Computed values

* K2AuFeH6 (space group No. 123): DFT (PBE) formation energy -0.02 eV/atom
* IrMoO4 (space group No. 65), at 20 GPa: PBEsol+U (remark: not the ground state) net magnetic moment 0.20 μB/atom
* ordered Sn0.5Si0.5O2 (space group No. 65), +1.5% biaxial strain in the (010) plane: DFT (PBEsol) volume 10.2 Å³/atom
* GaBP2 (space group No. 160), +1% biaxial strain in the (0001) plane: PET-OMAD-S (machine-learned potential) energy relative to the unstrained cell 2.289 meV/atom, mean in-plane stress, positive in tension 2.258 GPa
* Cu3SbSe4 (space group No. 160), at 1.5 GPa: PET-MAD-S 1.6 (machine-learned potential) volume 22.1 Å³/atom; vs lab value: Cu3SbSe4 (I-42m) at ambient pressure: volume 22.59 Å³/atom (diffraction)
* Al3PAs2 (space group No. 44), -1.5% uniaxial strain along [010], other dimensions held: DFT (PBEsol) (remark: without LO-TO splitting) highest zone-center phonon frequency 428 cm-1
* BaAl2TiO6 (space group No. 121): MACE-MPA-0+D3(BJ) (machine-learned potential) (remark: without LO-TO splitting) highest zone-center phonon frequency 746 cm-1
* SrSnO3 (space group No. 127), -2.25% biaxial strain in the (001) plane: DFT (PBE) theoretical band gap 1.72 eV; vs lab value: unstrained SrSnO3 (Pnma): band gap 3.93 eV
* CdZn3S2Se2 (space group No. 156), at 4 GPa: DFT (PBE) lowest optical phonon at the zone centre (negative if imaginary) 29.80 cm⁻¹
* hexagonal BN, +1.5% uniaxial strain along [1-100], other dimensions held: DFT (LDA) theoretical smallest direct gap 3.114 eV; vs lab value: BN (hexagonal (layered), P63/mmc): smallest direct gap 6.42 eV (film, 300 K, photocurrent excitation spectroscopy)
* Hf2SnSiO8 (space group No. 71): DFT (r2SCAN) volume 11.1 Å³/atom
* PbSi5N8 (space group No. 166): DFT (PBEsol) (remark: doubtful) hole mass (harmonic mean over directions) 0.959 m_e
* ordered Sn0.2Si0.3Ge0.5 (space group No. 8): PET-OMAD-S (machine-learned potential) shear modulus (Hill average) 33.63 GPa, Young's modulus (Hill average) 85.74 GPa, Poisson's ratio (Hill average) 0.275, Vickers hardness (empirical estimate) 5.077 GPa, longitudinal speed of sound in a polycrystal 4.768 km/s, transverse speed of sound in a polycrystal 2.656 km/s
* MgLa2O4 (space group No. 139), +0.8% uniaxial strain along [110]: DFT (PBE) energy relative to the unstrained cell 0.444 meV/atom, uniaxial stress, positive in tension 1.333 GPa
* HfSn3Se8, two-dimensional crystal, -1% biaxial strain in its plane: DFT (PBEsol) energy relative to the unstrained cell 2.165 meV/atom, mean in-plane stress, positive in tension -0.810 N/m
* SnGeBi4Te8, sheet, -1% uniaxial strain in its plane, at right angles to a shortest lattice vector: HSEsol (remark: doubtful: the k-points may have missed a band edge, or a crossing of bands) theoretical band gap 0.45 eV